Calculated properties

r2SCAN predicts that a Sc dopant on a Ti site (Sc(Ti)) (site 2 of 2) in BTO (BaTiO3) [C222_1, no. 20] (1 out of 6) (remark: doubtful) has a net spin magnetization integrated over the cell of 1 Bohr magnetons and a largest local spin magnetic moment μ_spin of 0.468 Bohr magnetons.
LDA predicts that Ba2Si3 [Cmcm] has a calculated energy band gap of 0.0 eV.
PBEsol predicts that Ga4B2N4AsP [Cm] has an E_form of -0.4 eV per atom.
r2SCAN predicts that the (010) surface plane of β-UCdO4 (7.1 Å slab) has an electron affinity of 4.9 eV.
PBEsol predicts that BaSrMgGa2As4 [Cm, no. 8] has a N(E) within ~0.4 eV of EF of 0.183 states/eV per atom and a ΔE_mix vs. C2/m Sr2MgGa2As4 and C2/m Ba2MgGa2As4 of 3.868 meV per atom.
HSE06 gives a Ta dopant on a Nb site (Ta(Nb)) in Nb2VAu [P4/mmm, no. 123] (12.5% Ta doping) a N(E) within ~0.4 eV of EF of 0.711 states/eV per atom.
HSE06 gives the (110) surface plane of Ir4Rh5 [I4/mmm, no. 139] (11.4 Å slab) a calculated energy band gap of 0.0 eV.
r2SCAN+SOC gives Ru5PdGa5Pb [P1, no. 1] (dopants on mutually distant sites) a N(E) within ~0.4 eV of EF of 0.470 states/eV per atom.
r2SCAN+rVV10 predicts that the (100) surface of Na3CrO4 [I-42m] (5.0 Å film) has a net spin moment of 0.1 μB per atom.
HSE12s gives the (110) surface plane of PdAuSn [I4mm, no. 107] (15.0 Å slab) (remark: doubtful: it includes the strain energy of another functional's geometry) a surface formation energy of 0.5 J m⁻².
HSE06 gives the (110) surface plane of PtAgCu2 [P4/mmm, no. 123] (7.9 Å slab) (remark: doubtful: it includes the strain energy of another functional's geometry) a surface formation energy of 1.4 J m⁻².
PBEsol gives Nb substituting for Hf in ScHfPt4Al2 [P-6m2] (1 in 4) (remark: doubtful) a substitution energy E_sub of 1.4 eV.
r2SCAN predicts that a Ba dopant on a La site (Ba(La)) in La2Cu2O5 [Pbam, no. 55] (1 out of 8) has a N(E) within ~0.4 eV of EF of 0.228 states/eV per atom.
TM predicts that SrCo3Ge2 [P6/mmm, no. 191] has a N(E) within ~0.4 eV of EF of 0.834 states/eV per atom.
r2SCAN predicts that the (100) surface plane of CoPd2 [C2/m, no. 12] (9.7 Å slab) has a surface formation energy of 1.8 J m⁻².
MACE-MPA-0 (machine-learned potential) predicts that a neutral Ta-on-Li antisite (Ta(Li)) in LiTaCoAl [F-43m, no. 216] (32-atom supercell, referenced to the pure elements) has a formation energy of 1.2 eV.
HSE06 predicts that AgPt3AlGa [Pmc2_1, no. 26] has a calculated energy band gap of 0.0 eV.
DD-RSH-CAM predicts that a Pb dopant on an Y site (Pb(Y)) (site 2 of 2) in yttrium indium oxide (YInO3) [P6_3cm, no. 185] (1 out of 6) (remark: doubtful) has a calculated largest energy gap near the Fermi level of 1.639 eV. Experiment gives undoped YInO3 (P63cm) a band gap of 3.8 eV (powder, diffuse reflectance edge).
PBEsol gives a Ni dopant on a Cd site (Ni(Cd)) in cadmium cyanamide (CdCN2) [R-3m, no. 166] (1 out of 8) a lattice parameter a of 3.475 Å, a c of 14.39 Å, an average distance from the impurity site to the 6 nearest atoms of 2.145 Å and a relative change in mean atomic volume of -3.614 %.
PBEsol predicts that the (101) surface plane of Sc3PdGa2 [P4/mmm, no. 123] (12.6 Å slab) has a surface formation energy of 1.7 J m⁻².
HSE06 predicts that a neutral missing I atom (v(I)) in a sheet of Mg2MnI6 (36-atom host supercell) has an ionization potential of 3.0 eV.
PBEsol gives the (100) surface plane of SrScSb [P4/nmm, no. 129] (11.3 Å slab) a surface formation energy of 0.8 J m⁻².
r2SCAN gives a Bi dopant on a Se site (Bi(Se)) in Cu3AsSe4 [I-42m, no. 121] (1 out of 16) a lattice parameter a of 5.587 Å, a c of 11.17 Å, an average distance from the impurity site to the 4 nearest atoms of 2.667 Å and a relative change in mean atomic volume of 1.786 %.
PBEsol gives monoclinic indium tantalate a cell volume per atom of 12 Å³ per atom. In experiments on it, the volume is 11.98 Å³/atom (diffraction).